First-principles data

crystal & space group & case & method & remark & result & measured \\
\hline
TiFeBe4 & P-3m1, No. 164 & - & r²SCAN & - & modulus of rigidity 128 GPa; Young's modulus 290 GPa & - \\
Sc2PtSi & Amm2 & - & r²SCAN & - & density 6.99 g cm⁻³; formation energy with respect to competing phases 12 meV per atom; cohesive energy of the solid 5.69 eV per atom; DOS at the Fermi level 0.45 per eV per atom & - \\
LaMgNi & Pnma, No. 62 & - & GGA-PBE & - & density 5.48 g cm⁻³; formation energy with respect to competing phases 22 meV per atom; cohesive energy of the solid 3.76 eV per atom; DOS at the Fermi level 0.78 per eV per atom & - \\
L12 ScRh3 & - & - & r²SCAN & - & enthalpy of formation -0.65 eV per atom & formation enthalpy = -207 kJ/mol (give or take 0.015, by direct synthesis calorimetry) \\
Sr2La2Fe4O11 & P4/mmm & - & r²SCAN & - & computed minimum direct energy gap 1.32 eV & - \\
Y2Fe3Ga3Se12 & P63 & - & r²SCAN & the magnetic order is undecided & magnetic moment per atom 0.25 μ_B/atom & - \\
CdGa4Sb4Te & Imm2, No. 44 & start: HSE06 & GW (G0W0@HSE06) & - & computed band gap 0.99 eV & CdGa4Sb4Te (alloy, F-43m): band gap = 0.8 eV (300 K, handbook value) \\
Cs2KLaP2 & Ibam, No. 72 & start: r²SCAN & G0W0@r2SCAN & - & smallest direct energy gap from single-shot GW with r²SCAN orbitals and eigenvalues 2.39 eV; difference between the direct and fundamental band gaps (G0W0 from r2SCAN) 0.02 eV & - \\
LiWO2 & F-43m, No. 216 & - & r²SCAN & - & density 10.08 g cm⁻³; formation energy with respect to competing phases 231 meV per atom; cohesive energy of the solid 5.70 eV per atom & - \\
KHgAs & P63/mmc & - & r2SCAN+rVV10 & - & bulk modulus K 32 GPa & - \\
Rb2Ba2Sr2W2O11 & P1, No. 1 & - & GGA-PBEsol & - & magnetic moment per atom 0.00 μ_B/atom & - \\
CaMn3C4 & P-43m, No. 215 & - & r²SCAN & - & E(lowest non-FM order) − E(FM) 97 meV per magnetic atom & - \\
K2C2O5 & P1 & - & r²SCAN & - & enthalpy of formation -1.74 eV per atom & - \\
MnClF & Pmmn, No. 59 & - & r2SCAN+rVV10 & - & enthalpy of formation -2.23 eV per atom & - \\
Sm4N2S3 & C2/m & - & r²SCAN & 4f moments left out & magnetic moment per atom 0.00 μ_B/atom & - \\
spinel CuRh2Se4 & - & - & r²SCAN & - & computed band gap 0.00 eV & band gap = 0 eV (spinel, a metal, no gap) \\
BiTaO4 & I41/amd, No. 141 & - & r²SCAN & - & cell volume per atom 15.7 Å³/atom & BiTaO4 (Pnna): volume = 13.72 Å³/atom (diffraction) \\
elpasolite-type (NH4)2NaInF6 & - & - & r²SCAN & - & cell volume per atom 8.8 Å³/atom & - \\
calcite-type VBO3 & R-3c, No. 167 & start: HSE06 & G0W0@HSE06 & - & QP energy gap Eg from HSE06-based G0W0 3.68 eV; smallest same-spin direct gap from G0W0 on top of HSE06 3.74 eV; CBM exchange splitting (G0W0, HSE06 starting point) 1.09 eV; VBM spin splitting (G0W0, HSE06 starting point) 2.16 eV & - \\
BeSiN2 & Pm, No. 6 & - & HSE & - & cell volume per atom 8.2 Å³/atom & BeSiN2 (Pna21): volume = 8.36 Å³/atom (diffraction) \\
Rb2ReF6 & Fm-3m, No. 225 & - & r²SCAN & - & density 4.83 g cm⁻³; formation energy with respect to competing phases 28 meV per atom; cohesive energy of the solid 4.35 eV per atom & - \\
LaAsS & Pnma, No. 62 & - & HSE & - & cell volume per atom 23.9 Å³/atom & - \\
SrCaBr2F2 & Pmma, No. 51 & - & HSE & - & enthalpy of formation -3.19 eV per atom & - \\
TiPt2 & Cmmm & - & GGA-PBE & - & magnetic moment per atom 0.16 μ_B/atom & - \\